InAlSb<sub>2</sub> (No. 115) was studied in r2SCAN, where its r2SCAN band gap without spin-orbit coupling equals 1.02 eV.
C17H10BrNO3 (P-1) was studied in r2SCAN, where its r2SCAN band gap without spin-orbit coupling equals 2.37 eV.
RbNbO3 (P4mm) was studied in r2SCAN, where its r2SCAN band gap without spin-orbit coupling equals 2.10 eV.
Within r2SCAN, CdThMo3O12 (P63/m) is found to have a r2SCAN band gap without spin-orbit coupling of 4.13 eV.
Within r2SCAN, Ca<sub>3</sub>SiO (No. 74) is found to have a r2SCAN band gap without spin-orbit coupling of 0.30 eV. In the lab, it shows a band gap of 0.87 eV (powder, diffuse reflectance).
CsCl-type CsAu (Pm-3m) was studied in r2SCAN, where its r2SCAN band gap without spin-orbit coupling equals 1.32 eV. As measured, it has an optical gap of 2.6 eV (CsCl type, 298 K).
Within r2SCAN, tetragonal scheelite lutetium orthoniobate is found to have a r2SCAN band gap without spin-orbit coupling of 4.22 eV.
Within r2SCAN, cotunnite-type calcium dihydride (No. 62) is found to have a r2SCAN band gap without spin-orbit coupling of 3.51 eV.
alpha-pentalithium aluminate was studied in r2SCAN, where its r2SCAN band gap without spin-orbit coupling equals 5.62 eV.
Within r2SCAN, Ge<sub>2</sub>SiAs<sub>3</sub> (No. 12) is found to have a r2SCAN band gap without spin-orbit coupling of 0.89 eV.
Within r2SCAN, In<sub>2</sub>TeSe<sub>2</sub> (No. 12) is found to have a r2SCAN band gap without spin-orbit coupling of 0.64 eV.
(NH4)2MgF4 (P21/c) was studied in r2SCAN, where its r2SCAN band gap without spin-orbit coupling equals 7.16 eV.